DFT results

## Ge1 Mg1 O6 Sc2(010) surface in P2₁/c, d_slab = 10.6 Å
DFT (r2SCAN) results
electron affinity χ: 3.04 eV

## Ga2 O3, (100) thin film, ≈12-Å-thick layer
DFT-PBE results
electron affinity χ: 5.00 eV

## wurtzite GaAs(101̄0) surface in P6₃mc, d_slab = 13.7 Å
DFT (LDA) results
electron affinity χ: 4.23 eV
expt.: GaAs (F-43m): electron affinity = 4.07 eV (p-type)

## InGaN2 in P3m1, (11-20) surface, 5.0 Å film
PBE+D4 results
electron affinity χ: 4.61 eV

## In4 S1 Se3 in Cm, 2D form, 1 ML
DFT (LDA) results
electron affinity χ: 4.56 eV

## Mo1 S1 Se1 in P3̄m1, 2D form, 5L
PBE+D3(BJ) results
remark: doubtful
electron affinity χ: 3.90 eV

## S1 Se1 W1 in P3m1, 2D form, 2L
PBE+SOC results
electron affinity χ: 3.41 eV

## Al1 O6 Sc1 Y2, (112̄0) thin film, approx. thickness 8 Å, S instead of the outermost O
optB88-vdW results
electron affinity χ: 4.50 eV

## 3R-MoTe₂, 2D form, 2L
DFT (LDA) results
remark: doubtful
electron affinity χ: 4.05 eV
expt.: MoTe2 (P63/mmc): electron affinity = 4.14 eV (film, 5.6 nm, UPS valence edge combined with the Tauc gap)

## Bi1 Mn1 Sb1 Te4, 2D form
DFT-PBEsol results
electron affinity χ: 4.12 eV

## Ag1 F2 Li1(110) surface in I4̄2d, d_slab = 7.3 Å
HSE06@PBE results
electron affinity χ: 4.00 eV

## delafossite AgAlO₂(112̄0) surface in R3̄m, d_slab = 8.7 Å
DFT-PBE results
electron affinity χ: 3.85 eV

## β-Ge₃N₄(0001) surface, d_slab = 6.2 Å
HSE06@PBE results
electron affinity χ: 4.64 eV

## orthorhombic MoO₃, 2D form, 1 ML
DFT-PBE results
electron affinity χ: 6.54 eV
expt.: MoO3 (Pnma): electron affinity = 6.4 eV

## WTe2, sheet
DFT-PBE results
electron affinity χ: 3.46 eV

## Al1 B1 N2(112̄0) surface in R3m, d_slab = 8.5 Å
DFT-PBEsol results
electron affinity χ: 2.65 eV

## Ga2 S1 Se1 in P3m1, 2D form, 2L
PBE+D3(BJ) results
remark: doubtful
electron affinity χ: 4.27 eV

## beta-SiC(110) surface, H-passivated thin film, t = 20.0 Å
LAK results
electron affinity χ: 3.00 eV

## Na3AlGeSe in Ima2, (010) surface, 20.6 Å film
HSE06@PBE results
electron affinity χ: 1.91 eV

## Al2 As1 P1(112̄0) surface in R3m, d_slab = 11.9 Å
HSEsol results
electron affinity χ: 4.24 eV

## Pb1 Si1(112̄0) surface in P6₃mc, d_slab = 4.4 Å
DFT-PBE results
electron affinity χ: 4.30 eV

## Ge4 Se2 Sn1 Te3(010) surface in Cm, d_slab = 6.2 Å
DFT-PBE results
electron affinity χ: 4.17 eV

## Bi1 Sb1 Se3(100) surface in Pnma, d_slab = 17.4 Å
optB86b-vdW results
electron affinity χ: 4.57 eV

## InP, (110) film, about 8 Å thick
r2SCAN+D3(BJ) results
electron affinity χ: 3.85 eV